{"compound": "ZnN₆", "space_group": "C2", "method": "r2SCAN", "volume [Å³/atom]": 14.1}
{"compound": "FeCuAg₂O₄", "space_group": "P2/m", "method": "r²SCAN+U", "volume [Å³/atom]": 12.1}
{"compound": "Ga5P3Se3", "space_group": "Pmm2", "method": "r2SCAN", "volume [Å³/atom]": 22.4}
{"compound": "NbSe3", "space_group": "P21/m", "method": "r²SCAN+rVV10", "volume [Å³/atom]": 21.8, "measured": "volume = 21.24 Å³/atom (diffraction)"}